Simulation summary

When RbN3 in P4/mmm is calculated with PBEsol (remark: without LO-TO splitting), the ω_max(Γ) is 2123 cm^-1. Experiment gives RbN3 (I4/mcm) a highest zone-centre phonon of 2008 cm⁻¹ (infrared).
When MgZnSSe in P63mc, hexagonal (at 1 gigapascals) is calculated with PBEsol (remark: without LO-TO splitting), the ω_max(Γ) is 363 cm^-1.
When In4PSb3 in Amm2, orthorhombic (using the Ga4PSb3 cell parameters) is calculated with HSE06 (remark: doubtful: the cells may differ in a second way, such as a distortion that only some of them made, so their differences needn't come from the stated change), the calculated bandgap energy is 0.69 eV.
When GaNbO4 in C2/m, monoclinic (under biaxial strain of +3% in the (010) plane) is calculated with HSE06 (remark: without LO-TO splitting), the ω_max(Γ) is 895 cm^-1.
When MgCu2Sn2 in C2/m, monoclinic is calculated with r2SCAN, the B0 is 70 GPa.
When Ag3Al2GaS6 in P31m, trigonal is calculated with rev-vdW-DF2 (remark: doubtful: it includes the strain energy of another functional's geometry), the ΔE_mix vs. P3m1 AgAlS2 and P3m1 AgGaS2 is 1.663 meV/atom.
When Bi4O4TeS in Cmmm, orthorhombic is calculated with HSE06, the cell volume per atom is 18.9 A^3/atom.
We ran Stillinger-Weber (force field) on Cd5S2Se2Te in I-4m2, tetragonal and found that its B0 is 53 GPa.